First-principles data

| crystal | symmetry | case | method | remark | result | measured |
|---|---|---|---|---|---|---|
| hexagonal GaTaC2 | P63mc | - | PBE | - | volume 14.0 Å³/atom | - |
| B2 MgLa | Pm-3m | -3% biaxial strain in the (001) plane | PBE+D3(BJ) | - | volume 28.9 Å³/atom | unstrained MgLa (Pm-3m): volume 31.05 Å³/atom (diffraction) |
| trigonal Ce2SnO6 | P-3m1 | - | optB88-vdW | doubtful: it includes the strain energy of another functional's geometry | formation energy -3.02 eV/atom | - |
| rhombohedral InAlO3 | R3c | +1% equibiaxial strain in (0001) | PBEsol | - | lattice constant a 5.202 Å; lattice constant c 13.24 Å; density 6.094 g/cm³; mean distance to the nearest neighbour 1.946 Å; shortest distance from In to its first shell of neighbours 2.116 Å; longest distance from In to its first shell of neighbours 2.294 Å | - |
| hexagonal Ti2VC2Si | P63mc | - | PBE | - | volume 11.5 Å³/atom | - |
| tetragonal GdRuSn4 | I4/mcm | - | PBE+U | - | largest spin moment on one atom 6.950 μB | - |
| trigonal vanadium(IV) selenide (VSe2) | P-3m1 | - | r²SCAN+rVV10 | not the ground state; doubtful | volume 20.6 Å³/atom | - |
| hexagonal potassium bromide (KBr) | P63/mmc | - | GW (G0W0@PBEsol) | - | computed smallest direct gap 6.968 eV | KBr (Fm-3m): band gap 7.5 eV |
| 1T-platinum(IV) selenide | P-3m1 | - | optB88-vdW | doubtful: it relaxed to a cell whose proportions differ from the given one's by over 8% | lowest optical phonon at the zone centre (negative if imaginary) 160.4 cm⁻¹ | - |
| senarmontite (diantimony trioxide) | - | - | rev-vdW-DF2 | - | volume 17.1 Å³/atom | volume 17.34 Å³/atom (diffraction) |
| CuInF4 | C2/m | -1.6% biaxial strain in the (001) plane | PBE0 | doubtful: the step to a band edge, which was taken from another method's bands, may not hold here | computed band gap 1.19 eV | - |
| MnCr2Te4 | C2/m | - | MACE-MPA-0 (machine-learned potential) | - | volume 25.0 Å³/atom | - |
| tetragonal WCu | P4/mmm | -2% equibiaxial strain in (001) | PET-OMAD-S (machine-learned potential) | without LO-TO splitting | highest zone-center phonon frequency 235 cm-1 | - |
| monoclinic ordered Zr0.25Ti0.75Si | Pm | - | LDA (VWN) | - | density of states within about 0.2 eV of the Fermi level 0.318 states/eV per atom | - |
| orthorhombic NbVN2 | Pmmn | - | vdW-DF-cx | - | density of states within about 0.4 eV of the Fermi level 0.290 states/eV per atom | - |
| trigonal TiCoNiSi6 | P3m1 | P = 2.5 GPa | revPBE | - | density of states within about 0.2 eV of the Fermi level 0.257 states/eV per atom | - |
| orthorhombic SnHfO4 | Cmmm | - | PET-OMat-S (machine-learned potential) | - | volume 12.7 Å³/atom | - |
| V2NP | R-3m | - | PBE | - | density of states within about 0.2 eV of the Fermi level 0.707 states/eV per atom; mean Fermi velocity 2.538 10⁵ m/s | - |
| monoclinic Ba4Zn2AsPBi2 | Cm | +3% equibiaxial strain in (001), other strain components zero | PET-OMat-S+D3(BJ) (machine-learned potential) | - | energy relative to the unstrained cell 13.74 meV/atom; mean in-plane stress, positive in tension 2.056 GPa | - |
| wurtzite aluminium antimonide | - | - | HSE06 | - | computed band gap 1.56 eV | AlSb (phase not stated): band gap 1.65 eV (77 K, indirect) |
| paraelectric lithium metaniobate | R-3c | - | PBEsol | without LO-TO splitting | highest zone-center phonon frequency 872 cm-1 | LiNbO3 (R-3): highest zone-centre phonon 738 cm⁻¹ (powder, Raman scattering) |
| tetragonal Ba2Mn2Sb3Bi | I4mm | -3% equibiaxial strain in (001) | PBE | - | largest spin moment on one atom 3.747 μB; energy relative to the unstrained cell 14.03 meV/atom; mean in-plane stress, positive in tension -2.447 GPa | - |
| trigonal Eu3STe2 | P-3m1 | - | r2SCAN | - | bulk modulus 40 GPa | - |
| orthorhombic Ba2AuSbS4 | Pmmm | P = 1 GPa | PBE | doubtful: it relaxed to a cell whose proportions differ from the given one's by over 8% | density of states within about 0.2 eV of the Fermi level 0.121 states/eV per atom | - |
| CaSrHf2O6 | Amm2 | - | MACE-MPA-0 (machine-learned potential) | - | formation energy -3.48 eV/atom | - |
| tetragonal Li3Ti8O16 | P-4m2 | uniaxial [001] strain of +3% | PBEsol | - | lattice constant a 5.852 Å; lattice constant c 8.604 Å; density 3.718 g/cm³; mean distance to the nearest neighbour 1.972 Å; shortest distance from Ti to its first shell of neighbours 1.947 Å; longest distance from Ti to its first shell of neighbours 2.032 Å | - |
| cubic indium mononitride | - | - | LDA | - | volume 15.3 Å³/atom | InN (P63mc): volume 15.39 Å³/atom (diffraction) |
| trigonal ordered Sn0.2Si0.8C | P3m1 | - | LDA | - | hole mass (harmonic mean over directions) 0.606 m_e | - |
| 2H-AuAlO2 | P63/mmc | - | PBE | - | volume 11.5 Å³/atom | - |
| PdNiGe | P3m1 | - | PBE | - | density of states within about 0.2 eV of the Fermi level 0.497 states/eV per atom | - |
| Ge2BiSb3Te8 | R3m | +1% biaxial strain in the (0001) plane, other dimensions held | PET-MAD-S 1.6 (machine-learned potential) | - | energy relative to the unstrained cell 1.751 meV/atom; mean in-plane stress, positive in tension 0.909 GPa | - |
| rhombohedral KYO2 | R-3m | lattice fixed to that of KBiO2 | PBEsol | - | mean electron effective mass 0.43 m_e | - |